Simulation summary

- HfPtSe3Te in P3m1, +0.75% biaxial strain in the (0001) plane: r2SCAN+D3(BJ) (remark: doubtful: the gap is so narrow that the bands may be crossed or inverted) calculated energy gap 0.12 eV
- ordered HgSe0.125Te0.875 in P-4m2, on the lattice of Cd8SeTe7: DFT (r2SCAN) calculated energy gap 0.00 eV
- MoSiGe in P3212: hybrid DFT (HSE06) calculated energy gap 0.49 eV
- Ag2TaAsO6 in P-1: DFT (r2SCAN) calculated energy gap 2.07 eV
- Cs3TaS2Po2 in Fmm2: hybrid DFT (HSE06) calculated energy gap 2.40 eV
- ordered Mg0.5Cd0.5S in R3m, at 6 GPa: PBEsol+D3(BJ) calculated energy gap 2.12 eV
- Sc-V-Zn compound Sc2VZn in P4/mmm, on the lattice of Sc2NbZn: hybrid DFT (HSE06) calculated energy gap 0.00 eV
- scheelite scandium vanadate, +1.5% biaxial strain in the (001) plane, other dimensions held: evGW0@r2SCAN calculated energy gap 4.54 eV; vs experimental value: unstrained ScVO4 (I41/amd): optical gap = 3.49 eV (77 K, lowest band of the luminescence excitation spectrum)